When monoclinic Mg4Pt2Ag3 in C2/m is calculated with r2SCAN, the V/N is 16.8 Å³/atom.
We ran r2SCAN on orthorhombic InGa5 in Cmmm and found that its V/N is 19.4 Å³/atom.
We ran r2SCAN on tetragonal YTa2Si2 in I4/mmm and found that its V/N is 18.7 Å³/atom.
When triclinic Ag6SeSF2 in P1 is calculated with r2SCAN, the V/N is 18.7 Å³/atom.
When tetragonal Ca2Cu4ZnGe3 in P-4m2 is calculated with r2SCAN, the V/N is 17.1 Å³/atom.
When orthorhombic KHC4O4F2 in Pbcm is calculated with r²SCAN+rVV10, the V/N is 11.7 Å³/atom. Experimentally, it has a volume of 12.01 Å³/atom (120 K, diffraction).
When tetragonal Ti3ZnGa2 in P4/mmm is calculated with r2SCAN, the V/N is 15.5 Å³/atom.
When cubic KRaAmWO6 in F-43m is calculated with r2SCAN, the V/N is 15.4 Å³/atom.
We ran r2SCAN on cubic MnAgAuAl in F-43m and found that its V/N is 16.1 Å³/atom.
When monoclinic K2Am3O6 in C2/m is calculated with r2SCAN, the V/N is 18.7 Å³/atom.
We ran r2SCAN on monoclinic Na2SrOsO6 in P2_1/c and found that its V/N is 13.5 Å³/atom.
We ran r²SCAN+rVV10 on triclinic C17H20N2O in P1 and found that its V/N is 8.6 Å³/atom. In experiments on C17H20N2O (P1), the volume is 9.03 Å³/atom (123 K, diffraction).
We ran r2SCAN on CaCoAs in P4/nmm and found that its V/N is 18.9 Å³/atom.
When RhBe in Pm-3m is calculated with r2SCAN, the V/N is 10.6 Å³/atom.
When SmYO2S in P3m1 is calculated with r2SCAN, the V/N is 17.1 Å³/atom.
When monoclinic MgZr2Au6 in C2/m is calculated with r2SCAN, the V/N is 18.5 Å³/atom.
We ran r2SCAN on cubic Sr12Ag6In in Im-3 and found that its V/N is 37.4 Å³/atom.
When rhombohedral Ba5Al9 in R-3m is calculated with r2SCAN, the V/N is 27.9 Å³/atom.
When monoclinic Sr2FeAuO6 in C2/m is calculated with r²SCAN+U, the V/N is 12.3 Å³/atom.
We ran r2SCAN on tetragonal Sc5Pd4In in P4/mmm and found that its V/N is 18.8 Å³/atom.
We ran r²SCAN+rVV10 on tetragonal La3YBi2 in P-4m2 and found that its V/N is 33.6 Å³/atom.
When hexagonal BaCaGa2Si2 in P6_3/mmc is calculated with r2SCAN, the V/N is 24.0 Å³/atom.
We ran r2SCAN on monoclinic RbAu(N3)4 in C2/c and found that its V/N is 16.1 Å³/atom.
When monoclinic C8H5ClN2O2 in P2_1/c is calculated with r²SCAN+rVV10, the V/N is 10.5 Å³/atom.
We ran r2SCAN on Ta2MnFe5B2 in P4/mbm and found that its V/N is 10.9 Å³/atom.
We ran r²SCAN+rVV10 on tetragonal Fr3KTe2 in P-4m2 and found that its V/N is 57.4 Å³/atom.
When monoclinic Np2H2BrCl3 in Pm is calculated with r²SCAN+rVV10, the V/N is 21.8 Å³/atom.
When C8H18F6O6P2S2 in R-3m is calculated with r²SCAN+rVV10, the V/N is 9.9 Å³/atom. Experimentally, it has a volume of 10.43 Å³/atom (213 K, diffraction).
We ran r2SCAN on tetragonal ScMg2CBi in P4/mmm and found that its V/N is 18.3 Å³/atom.
We ran r2SCAN on tetragonal YMnSi in P4/nmm and found that its V/N is 19.3 Å³/atom.
We ran r²SCAN+rVV10 on CeAg3Te3 in R-3 and found that its V/N is 28.2 Å³/atom.
When Ag2GeSbS4 in Pmn21 is calculated with r2SCAN, the V/N is 23.8 Å³/atom.